Simulation summary

r²SCAN gives monoclinic NaCa2OsO6 [P21/c] a formation energy of -2.18 eV per atom. Boltzmann equation in r²SCAN, with Li's mass set to 35.5 predicts that wurtzite LiCl (temperature: 300, grain: 20, mass of: Li, mass: 35.5) has a mean fractional linewidth ⟨Γ/ω⟩ at room temperature from the phonon BTE (r2SCAN, one element assigned a different mass) of 2.75 %. r²SCAN predicts that orthorhombic HfTa2P [Cmcm] has a B_0 of 198 GPa. DD-r²SCANH with spin-orbit coupling predicts that rhombohedral RaMg2(AsO4)2 [R-3] has a DD-r2SCANH minimum direct gap minus fundamental gap of 0.00 eV. r²SCAN gives tetragonal BaLaO [P4/nmm] a crystal density of 4.14 g/cm³, a cohesive energy of 4.96 eV per atom and a DOS at the Fermi level of 0.60 per eV per atom. isotropic Eliashberg theory in r²SCAN gives monoclinic Hf4Zr3N8 [C2/m] a superconducting transition temperature from isotropic Eliashberg theory of 3.2 K. Boltzmann equation in r²SCAN gives rhombohedral EuGd3S4 [R-3m] (temperature: 300) an average frequency-normalised phonon linewidth at room temperature (Boltzmann transport, r2SCAN) of 0.39 % and an off-diagonal share of the lattice thermal conductivity at room temperature from r2SCAN Boltzmann transport of 0.24 %. HSE06 gives orthorhombic Ca3Ga4O9 [Cmm2] a calculated minimum direct band gap of 4.45 eV. r²SCAN gives tetragonal ordered Mg0.5Cd0.5GeAs2 [I-4] a formation energy of -0.26 eV per atom. phonons at Γ and the response to a field (r²SCAN+rVV10) gives rhombohedral Bi3InS6 [R3m] a static dielectric constant used in AMSET of 44.7 and an effective polar-optical-phonon (POP) energy of 31 meV. r²SCAN gives Ag2TeS3 [Cc] a volume per atom of 23.7 Å³ per atom. Experimentally, it has a volume of 22.90 Å³/atom (diffraction). r²SCAN gives monoclinic CaGd2Te4 [P2/m] a crystal density of 5.78 g/cm³, a signed distance to the hull of all other phases (positive above) of 14 meV/atom and a cohesive energy of 4.46 eV per atom. Boltzmann equation in r²SCAN gives rhombohedral CaHf(BO3)2 [R-3] an off-diagonal share of the lattice thermal conductivity at room temperature from r2SCAN Boltzmann transport of 3.57 %, a max/min LTC anisotropy at room temperature (DFT-r2SCAN + BTE) of 1.61, a worst-direction phonon thermal conductivity k_ph at room temperature (Boltzmann transport, r2SCAN) of 4.83 W/(m K), an average frequency-normalised phonon linewidth at room temperature (Boltzmann transport, r2SCAN) of 1.62 % and a mean phonon thermal conductivity at room temperature calculated with the r2SCAN functional of 6.79 W/(m K). r²SCAN gives orthorhombic Ba2In2O5 a d_h of 0.55 pC/N, a lowest principal piezoelectric d coefficient (E ∥ polar axis) of -5.1 pC/N, a largest shear component of the piezoelectric tensor d_ij of 10.8 pC/N and a maximum thickness-shear electromechanical coupling coefficient k² of 3.1 %. r²SCAN gives tetragonal AgAl8 [I4/mmm] a shear elastic modulus of 43 GPa and a Young's modulus E of 111 GPa. r²SCAN+rVV10 gives rocksalt BaSe [Fm-3m] a formation energy of -2.40 eV per atom. In the lab, it shows a formation enthalpy of -89 kcal/mol (298.15 K). r²SCAN+U predicts that monoclinic Cu11Mn13O32 [C2/m] has a B_0 of 163 GPa. Boltzmann equation in r²SCAN predicts that AcAs [Fm-3m] has an off-diagonal share of the lattice thermal conductivity at room temperature from r2SCAN Boltzmann transport of 0.00 %, a max/min LTC anisotropy at room temperature (DFT-r2SCAN + BTE) of 1.00, a worst-direction phonon thermal conductivity k_ph at room temperature (Boltzmann transport, r2SCAN) of 10.07 W/(m K), an average frequency-normalised phonon linewidth at room temperature (Boltzmann transport, r2SCAN) of 0.80 % and a mean phonon thermal conductivity at room temperature calculated with the r2SCAN functional of 10.07 W/(m K). r²SCANh gives PbZrO4 [I41/a] (remark: without LO-TO splitting) a highest phonon wavenumber at q = 0 (without LO–TO splitting) of 678 cm^-1. r²SCAN+rVV10 gives the (310) surface of Tl8S3Cl2 [C2/m] (remark: perhaps lowered by a distortion) a surface formation energy of 0.30 J/m2. r²SCAN predicts that monoclinic La5AlSi2O13 [Pm] has a Debye sound velocity of 3.56 km s⁻¹, a maximum sound velocity over all directions of 6.74 km s⁻¹, a speed of the slowest acoustic mode in its slowest direction of 3.01 km s⁻¹, a characteristic acoustic impedance of the polycrystalline material of 33.4 MRayl and a κ_min (Cahill, 300 K) of 1.02 W/(m K). r²SCAN+U predicts that cubic Sr3V5O12 [Ia-3d] has a B_0 of 129 GPa. HSE06 gives lithiowodginite (LiTa3O8) an a-axis lattice thermal conductivity at room temperature (BTE, HSE06) of 2.53 W/(m K), a κ_L along b at room temperature (BTE, HSE06) of 2.52 W/(m K), a phonon thermal conductivity along c at room temperature from Boltzmann transport calculations with the HSE06 hybrid functional of 3.41 W/(m K), a phonon mean free path at which the normalized cumulative κ_L reaches 0.5 (BTE with HSE06, T = 300 K) of 17.1 nm, an average isotopically pure lattice thermal conductivity at room temperature (BTE, HSE06) of 2.82 W/(m K) and a 4-phonon scattering normalised by total scattering for heat-transporting modes at room temperature (phonon Boltzmann equation, HSE06 hybrid DFT) of 10.5 %. Boltzmann equation in r²SCAN gives cubic ordered AlSb0.125As0.875 [F-43m] a max/min LTC anisotropy at room temperature (DFT-r2SCAN + BTE) of 1.00, a worst-direction phonon thermal conductivity k_ph at room temperature (Boltzmann transport, r2SCAN) of 56.69 W/(m K), an average frequency-normalised phonon linewidth at room temperature (Boltzmann transport, r2SCAN) of 0.29 % and an average lattice thermal conductivity at room temperature from the Boltzmann transport equation with r2SCAN of 56.69 W/(m K). r²SCAN+rVV10 predicts that hexagonal Co4Ni3 [P63/m] has a formation energy of 0.01 eV per atom. r²SCAN with the gap of HSE06, with independent particles predicts that orthorhombic YAlSe3 [Pnma] has a highest principal refractive index n_max (1550 nm) of 3.06. r²SCAN+rVV10 gives rhombohedral Y4As3 [R-3m] a transport spin polarisation P_t (negative for minority spin) of 0.00 %, a root mean square Fermi velocity of 3.66 10⁵ m/s, a min. plasma freq. over all directions of 1.09 eV, a ρ_0λ of 39.4 10⁻¹⁶ Ω m², a resistivity times electron mean free path along the axis where the product is smallest of 28.8 10⁻¹⁶ Ω m² and a resistivity scaling figure of merit ρ_0 × λ (worst axis) of 149.1 10⁻¹⁶ Ω m². r²SCAN gives RaVSe3 [Cmc21] a magnetic moment per atom of 0.20 μB per atom. r²SCAN gives tetragonal NbW7 [P4/mmm] a magnetic moment per atom of 0.00 μB per atom. r²SCAN+rVV10 predicts that a (001) slab of tetragonal Y5GaTe4 [I4/m] has a work function Φ of 3.17 eV. strained cells' stresses (r²SCAN+rVV10) gives cubic ordered Mg0.25Zn0.75S [P-43m] a longitudinal modulus C_L as entered in AMSET of 115 GPa. r²SCAN predicts that tetragonal Cu2InBSe4 [I-42m] has a crystal density of 5.79 g/cm³, a signed distance to the hull of all other phases (positive above) of 47 meV/atom and a cohesive energy of 3.66 eV per atom.